Computed values

NaOH in P4/nmm was studied in PBE+D3(BJ), where its average volume per atom equals 10.4 Å^3/atom. Experimentally, NaOH (P21/m) has a volume of 10.98 Å³/atom (diffraction).

Within SCAN, body-centered cubic Ni is found to have an average volume per atom of 10.4 Å^3/atom. When Ni (Fm-3m) is measured, the volume is 10.94 Å³/atom (293 K, diffraction).

YSc in P-6m2 (-2.4% biaxial strain in the (0001) plane) was studied in PET-MAD-S 1.6 (machine-learned potential), where its average volume per atom equals 28.3 Å^3/atom.

In3AlB2N6 in Cm was studied in DFT (PBEsol), where its average volume per atom equals 11.0 Å^3/atom.

rhombohedral LaAlGa$_2$O$_6$ in #146 was studied in DFT-LDA, where its average volume per atom equals 10.6 Å^3/atom.

Within DFT-LDA, CuAu-ordered Ga$_2$SbAs in #115 is found to have an average volume per atom of 25.3 Å^3/atom.

Within PET-MAD-S 1.6 (machine-learned potential), KAlO2 in Fd-3m is found to have an average volume per atom of 15.9 Å^3/atom. Measurements on KAlO2 (Pbca) find a volume of 14.35 Å³/atom (300 K, diffraction).

rhombohedral AuMnC$_2$O$_6$ in #148 was studied in PW91, where its average volume per atom equals 11.3 Å^3/atom.

Within PET-OMat-S (machine-learned potential), rhombohedral NiPtF$_6$ in #148 is found to have an average volume per atom of 12.8 Å^3/atom. As measured, NiPtF6 (R-3) has a volume of 12.00 Å³/atom (diffraction).

Within DFT-LDA, Pb2SnTiS6 in Pmm2 is found to have an average volume per atom of 24.1 Å^3/atom.

trigonal Hf$_3$AuZn$_2$ in #164 (uniaxial strain ∥ [0001]: +2%) was studied in DFT (PBEsol), where its average volume per atom equals 18.1 Å^3/atom.

rocksalt GeSe (pressure: 6 GPa) was studied in PW91, where its average volume per atom equals 20.9 Å^3/atom. When GeSe (Pnma) at ambient pressure is measured, the volume is 22.91 Å³/atom (diffraction).

tetragonal CuNi$_6$Al in #123 was studied in SevenNet-0 (machine-learned potential), where its average volume per atom equals 11.1 Å^3/atom.

rhombohedral Pb$_4$CrBi$_3$O$_{13}$ in #160 was studied in PBE+U, where its average volume per atom equals 15.7 Å^3/atom.

Within GFN1-xTB (tight binding), trigonal NbMoS$_4$ in #164 (-1.6% (0001) biaxial strain) (remark: doubtful: it relaxed to a cell whose proportions differ from the given one's by over 8%) is found to have an average volume per atom of 16.5 Å^3/atom.

tetragonal TiTaN$_2$ in #123 was studied in SevenNet-l3i5 (machine-learned potential), where its average volume per atom equals 10.3 Å^3/atom.

Within PET-MAD-S 1.6 (machine-learned potential), rhombohedral YSc$_3$Al$_3$N$_7$ in #160 (+3.6% (0001) biaxial strain) is found to have an average volume per atom of 11.1 Å^3/atom.

cubic ZnCd in #221 (pressure: 1 GPa) was studied in PW91, where its average volume per atom equals 19.0 Å^3/atom.

pyrite-type PtBi2 in Pa-3 was studied in DFT (PBE), where its average volume per atom equals 26.6 Å^3/atom. Experimentally, it has a volume of 25.08 Å³/atom (diffraction).

Ga5AlN6 in Cm (+1.2% biaxial strain in the (001) plane) was studied in DFT (PBE), where its average volume per atom equals 11.8 Å^3/atom.

Within DFT (PBE), rhombohedral Ta$_4$VC$_5$ in #166 (+1% (0001) biaxial strain) is found to have an average volume per atom of 11.0 Å^3/atom.

L10 PtPd (-0.75% (001) biaxial strain) was studied in PET-OMat-S (machine-learned potential), where its average volume per atom equals 15.3 Å^3/atom.

Within CHGNet 0.3.0 (machine-learned potential), orthorhombic Mo$_3$WSi$_8$ in #71 (+1% (010) biaxial strain) is found to have an average volume per atom of 13.7 Å^3/atom.

trigonal Mg$_3$P$_2$ in #164 was studied in SevenNet-0 (machine-learned potential), where its average volume per atom equals 19.6 Å^3/atom. Measurements on Mg3P2 (Pn-3m) find a volume of 20.75 Å³/atom (diffraction).

Within RPBE, trigonal In$_2$GaAsSb$_2$ in #156 (pressure: 6 GPa) is found to have an average volume per atom of 29.5 Å^3/atom.

orthorhombic In$_2$NP in #26 (uniaxial strain ∥ [100]: -1%) was studied in DFT (PBEsol), where its average volume per atom equals 19.8 Å^3/atom.

Within DFT (PBEsol), orthorhombic GeSi$_3$O$_8$ in #65 is found to have an average volume per atom of 8.3 Å^3/atom.

Within SevenNet-0 (machine-learned potential), monoclinic Hf$_6$TaNbC$_8$ in #12 is found to have an average volume per atom of 12.2 Å^3/atom.

orthorhombic GaCl$_2$ in #52 (+1.5% (001) biaxial strain) was studied in DFT (PBEsol), where its average volume per atom equals 27.1 Å^3/atom. Measurements on unstrained GaCl2 (Pnna) find a volume of 27.92 Å³/atom (diffraction).

rocksalt YSe in #225 (pressure: 1 GPa) was studied in PET-OMAD-S (machine-learned potential), where its average volume per atom equals 22.7 Å^3/atom. As measured, YSe (Fm-3m) at ambient pressure has a volume of 23.19 Å³/atom (diffraction).

ordered In₀.₅Ga₀.₅AlSe₃ in #146 was studied in DFT (PBEsol), where its average volume per atom equals 21.7 Å^3/atom.

orthorhombic W$_2$MoO$_9$ in #65 (uniaxial strain ∥ [001]: +0.8%) was studied in PET-MAD-S 1.6 (machine-learned potential), where its average volume per atom equals 15.0 Å^3/atom.